{"formula": "AgGaMgSe3", "sg": "Cm, no. 8", "xc": "PET-MAD-S 1.6 (machine-learned potential)", "bulk modulus [GPa]": 50}
{"formula": "CdSc4Zr", "sg": "P4/mmm, no. 123", "xc": "PET-MAD-S 1.6 (machine-learned potential)", "max. Γ phonon freq. (computed cell) [cm-1]": 206.6}
{"formula": "BiO5PbV", "sg": "P-1, no. 2", "xc": "DFT (PBEsol)", "theoretical band gap [eV]": 2.8}
{"formula": "Be4S5Zn", "sg": "R3m, no. 160", "xc": "DFT (PBEsol)", "theoretical direct band gap [eV]": 3.517}
{"formula": "SSc2Se2", "sg": "Immm, no. 71", "case": "P = 2 GPa", "xc": "DFT (PBEsol)", "volume per atom [Å^3/atom]": 21}
{"formula": "ordered YTlS0.5Se1.5", "sg": "P3m1, no. 156", "xc": "DFT (PBEsol)", "bulk modulus [GPa]": 46}
{"formula": "ordered In0.5Al1.5NP", "sg": "Cm, no. 8", "case": "in the InAl3N2As2 lattice", "xc": "DFT (PBEsol)", "min. optical phonon freq. at Γ (imag. as negative) [cm-1]": 63.72}
{"formula": "ordered Cs0.25K0.25Rb0.5MgP", "sg": "I4mm, no. 107", "xc": "HSE06 hybrid DFT", "min. optical phonon freq. at Γ (imag. as negative) [cm-1]": 64.04}
{"formula": "Ag2CdSe4Sn", "sg": "Pm, no. 6", "xc": "HISS", "volume per atom [Å^3/atom]": 28}
{"formula": "Sr2SeH2", "sg": "I4/mmm", "xc": "DFT (PBEsol)", "Debye temperature (elastic) [K]": 289.6}
{"formula": "RhCu5", "sg": "Cmmm", "xc": "PET-MAD-S 1.6 (machine-learned potential)", "bulk modulus [GPa]": 149}
{"formula": "cobalt diantimonide", "sg": "I4/mcm, no. 140", "xc": "r2SCAN meta-GGA", "volume per atom [Å^3/atom]": 19}
{"formula": "K2Rb2SSe", "sg": "P4mm", "xc": "r2SCAN meta-GGA", "conduction-band effective mass [m₀]": 0.33}
{"formula": "MgSn3Sr", "sg": "I-4m2, no. 119", "xc": "HSE06 hybrid DFT", "remark": "without LO-TO splitting", "maximum zone-center phonon frequency (no LO-TO splitting) [cm-1]": 188}
{"formula": "MgCdSTe", "sg": "R3m", "case": "-1% biaxial strain in the (0001) plane", "xc": "PBEsol on HSE06 bands + spin-orbit coupling", "electron mobility (directional average, 300 K) [cm²/Vs]": 362.6, "average electron mobility in the strained plane at 300 K [cm²/Vs]": 343.5, "μ_n (300 K, normal to strain plane) [cm²/Vs]": 400.8, "one-third of the trace of the hole mobility tensor at 300 K [cm²/Vs]": 91.51, "μ_h (strain-plane average, 300 K) [cm²/Vs]": 134.0, "μ_p normal to the strained plane at 300 K [cm²/Vs]": 6.456}
{"formula": "MgAlGaSnAs4", "sg": "I-4", "xc": "MACE-MPA-0 (machine-learned potential)", "volume per atom [Å^3/atom]": 26}
{"formula": "NaOSY", "sg": "R-3m, no. 166", "xc": "HSE06 hybrid DFT", "theoretical band gap [eV]": 4.0}
{"formula": "KO4Rb2Tc", "sg": "I-4, no. 82", "case": "P = 2.5 GPa", "xc": "r2SCAN meta-GGA", "static ε_r": 7}
{"formula": "AuGaMgY", "sg": "F-43m, no. 216", "xc": "TM", "remark": "doubtful", "electronic DOS in a window of about ±0.2 eV centered on the Fermi energy [states/eV per atom]": 0.333, "mean Fermi speed [10⁵ m/s]": 8.237}
{"formula": "As2In3PTe3Zn3", "sg": "Cm, no. 8", "xc": "HSE06 hybrid DFT", "volume per atom [Å^3/atom]": 28}
{"formula": "Ba2BiSbO6", "sg": "C2/m", "case": "+3% uniaxial strain along [100], other dimensions held", "xc": "DFT (PBEsol)", "theoretical band gap [eV]": 1.6}
{"formula": "Ca2PbTe3", "sg": "P-3m1, no. 164", "xc": "LDA (VWN)", "conduction-band effective mass [m₀]": 0.20}
{"formula": "AlGe2Sb", "sg": "I-42d, no. 122", "case": "biaxial ε_∥ = -0.8%, (001) plane", "xc": "HISS", "theoretical direct band gap [eV]": 1.182, "strain energy [meV/atom]": 1.208, "mean in-plane stress (negative in compression) [GPa]": -0.941}
{"formula": "bismuth oxyselenide", "sg": "I4/mmm, no. 139", "case": "biaxial ε_∥ = +1%, (100) plane", "experimental value": "unstrained Bi2O2Se (I4/mmm): volume = 18.49 Å³/atom (diffraction)", "xc": "HISS", "volume per atom [Å^3/atom]": 18}
{"formula": "BaOsAsO6", "sg": "P312", "xc": "BLYP", "remark": "not the ground state", "electronic DOS in a window of about ±0.2 eV centered on the Fermi energy [states/eV per atom]": 0.522, "spin polarisation near the Fermi level [%]": 76.10, "max. atomic spin moment m_s [Bohr magnetons]": 0.653}
{"formula": "2H delafossite AlAuO2", "xc": "HSE06 hybrid DFT", "remark": "doubtful: it includes the strain energy of another functional's geometry", "ΔE_f [eV/atom]": -2.0}
{"formula": "wurtzite gallium arsenide", "sg": "P63mc, no. 186", "case": "biaxial ε_∥ = +3%, (11-20) plane", "xc": "r2SCAN meta-GGA", "min. optical phonon freq. at Γ (imag. as negative) [cm-1]": 63.72}
{"formula": "Y2RuFeZn", "sg": "Imm2", "xc": "optB88-vdW", "total magnetic moment per atom [μB/atom]": 0.3}
{"formula": "MgNiP", "sg": "P4/nmm, no. 129", "xc": "DFT-LDA", "electronic DOS in a window of about ±0.2 eV centered on the Fermi energy [states/eV per atom]": 0.484, "G_H [GPa]": 61.48, "VRH-averaged elastic modulus E [GPa]": 158.0, "C11 [GPa]": 202.8, "C12 [GPa]": 65.60, "C13 [GPa]": 88.65}
{"formula": "Ni2PtSc", "sg": "P4/mmm, no. 123", "case": "P = 10 GPa", "xc": "r2SCAN meta-GGA", "min. optical phonon freq. at Γ (imag. as negative) [cm-1]": 172.0}
{"formula": "Ba6SSe3Te2", "sg": "C2/m, no. 12", "xc": "DFT (PBEsol)", "ΔE_f [eV/atom]": -2.0}
{"formula": "Pt3S2Se3Te", "sg": "Cm, no. 8", "case": "under uniaxial strain of -3% in the [010] direction", "xc": "r²SCAN+D3(BJ)", "remark": "without LO-TO splitting", "maximum zone-center phonon frequency (no LO-TO splitting) [cm-1]": 325}